Calculated properties

rigid-ion Morse (force field) run on Zn₃MgO₄ (space group P3m1), (0001) plane strained biaxially by +2.4% finished: atomic volume = 11.8 Å^3/atom
DFT-LDA run on YSeH (space group P-6m2), +2.4% uniaxial strain along [11-20] finished: atomic volume = 15.9 Å^3/atom
WC run on Zn₅Y (space group P6/mmm) finished: atomic volume = 16.1 Å^3/atom; vs lab value: volume = 17.00 Å³/atom (diffraction)
PBE+D3(BJ) run on Al₄Se₃S (space group P3m1) finished: atomic volume = 23.7 Å^3/atom
PET-OMat-S (machine-learned potential) run on Fe2OSe (space group R-3m) (remark: not the ground state) finished: atomic volume = 14.7 Å^3/atom
GGA-PBE run on Sc2OsCo2Ga10 (space group P4/mbm) finished: atomic volume = 15.7 Å^3/atom
GGA-PBE run on CuAl (space group R-3m) finished: atomic volume = 13.9 Å^3/atom; vs lab value: CuAl (C2/m): volume = 14.03 Å³/atom (diffraction)
GGA-PBE run on Rh₃Fe₃AsP₂ (space group Pm) finished: atomic volume = 13.1 Å^3/atom
PET-OMat-S (machine-learned potential) run on SiC3 (space group Imm2), +2% uniaxial strain along [100] finished: atomic volume = 8.3 Å^3/atom
MEAM (force field) run on CrFe4 (space group C2/m), +3.6% uniaxial strain along [001] finished: atomic volume = 12.0 Å^3/atom
GGA-PBEsol run on CdAuSi₈ (space group Cmmm) finished: atomic volume = 18.0 Å^3/atom
r²SCAN+rVV10 run on Al₄Ga₂N₃Sb₃ (space group P3m1), at 0.5 GPa finished: atomic volume = 17.4 Å^3/atom
PET-OMat-S (machine-learned potential) run on Co₃YB₂ (space group P6/mmm), (0001) plane strained biaxially by +3% finished: atomic volume = 11.1 Å^3/atom; vs lab value: unstrained Co3YB2 (P6/mmm): volume = 11.18 Å³/atom (diffraction)
DFT-LDA run on A15 AuZr₃ finished: atomic volume = 19.7 Å^3/atom; vs lab value: volume = 20.64 Å³/atom (diffraction)
vdW-DF-cx run on niobium finished: atomic volume = 17.6 Å^3/atom; vs lab value: volume = 18.07 Å³/atom (diffraction)
PW91 run on TiAg (space group Pm-3m) finished: atomic volume = 17.6 Å^3/atom; vs lab value: TiAg (P4/mmm): volume = 17.17 Å³/atom (diffraction)
PET-OMAD-S (machine-learned potential) run on Sn₂SbIn (space group Fm-3m) finished: atomic volume = 26.0 Å^3/atom
DFT-LDA run on In₂Cu₂SSe₃ (space group C2), (100) plane strained biaxially by +4.5% finished: atomic volume = 23.1 Å^3/atom
rigid-ion Morse (force field) run on Sn₂ZrSr₃O₉ (space group Cmmm) finished: atomic volume = 13.8 Å^3/atom
r²SCAN+rVV10 run on hexagonal close-packed nickel finished: atomic volume = 10.5 Å^3/atom; vs lab value: Ni (Fm-3m): volume = 10.94 Å³/atom (diffraction)
PBE+D3(BJ) run on potassium chloride finished: atomic volume = 30.5 Å^3/atom; vs lab value: volume = 31.15 Å³/atom (diffraction)
PBEsol+D3(BJ) run on CdAs2 (space group I4122) finished: atomic volume = 23.5 Å^3/atom
GGA-PBEsol run on LaIr3GeSi (space group P63/mmc) finished: atomic volume = 17.0 Å^3/atom
MACE-MPA-0 (machine-learned potential) run on δ3-molybdenum mononitride, (0001) plane strained biaxially by -2% (remark: doubtful) finished: atomic volume = 9.7 Å^3/atom; vs lab value: unstrained MoN (P63mc): volume = 10.01 Å³/atom (diffraction)